Calculated properties

crystal & space group & case & theory & remark & electron affinity χ [eV] & measured \\
\hline
GeSb$_{2}$Se$_{4}$ & R3m & two-dimensional crystal, 1 layer & DFT-HSE06 & doubtful & 5.51 & - \\
aluminium oxide & R$\bar{3}$ & (11$\bar{2}$0) surface plane, 9.6 Å film & DFT (LDA) & - & 4.06 & Al2O3 (amorphous): electron affinity = 3 eV \\
In$_{2}$TeSe & - & two-dimensional crystal & PBE+D3(BJ) & doubtful & 4.31 & - \\
Hg$_{2}$SeTe & Pmc2$_{1}$ & (010) surface plane, 7.7 Å film & DFT-HSE06 & - & 4.25 & - \\
CdGa4As4S & R3m & (11-20) surface, 4.0 Å film & DFT-PBEsol & - & 3.65 & - \\
GaAl$_{2}$P$_{3}$ & Imm2 & (100) surface plane, 5.8 Å film & HSE06@PBE & - & 4.94 & - \\
α-cadmium(II) sulfate & - & (100) surface plane, 13.2 Å film & DFT-PBEsol & - & 4.95 & - \\
ScAlN$_{2}$ & R$\bar{3}$m & (11$\bar{2}$0) surface plane, 6.1 Å film & DFT-PBE & - & 2.75 & - \\
LiNbO3-type lithium tantalate & - & (11$\bar{2}$0) surface plane, 5.1 Å film & HSE06@PBE & - & 1.84 & - \\
Bi4O4Cl3Br & Amm2 & sheet, 1 layer & PBEsol+D3(BJ) & - & 5.10 & - \\
Sn$_{2}$SSe & Pmc2$_{1}$ & two-dimensional crystal, 4 layers & rev-vdW-DF2 & doubtful & 4.02 & - \\
zinc blende aluminum antimonide & - & (110) surface plane, 8.7 Å film & RPBE+D3 & - & 4.06 & electron affinity = 3.6 eV ((110) face, photoelectric threshold minus the band gap) \\
In2GaAl2As5 & R3m & (11-20) surface, 4.1 Å film & AM05 & - & 3.43 & - \\
rock salt barium selenide & Fm$\bar{3}$m & (001) surface plane, 13.3 Å film & DFT-PBE & - & 2.30 & BaSe (cubic, Fm-3m): electron affinity = 0.95 eV (298 K) \\
Sb$_{4}$Se$_{3}$S$_{3}$ & P2/m & two-dimensional crystal, 1 layer & r2SCAN+rVV10 & - & 4.94 & - \\
germanium(IV) sulfide-II & - & (110) surface plane, 11.8 Å film & DFT-r2SCAN & - & 4.54 & - \\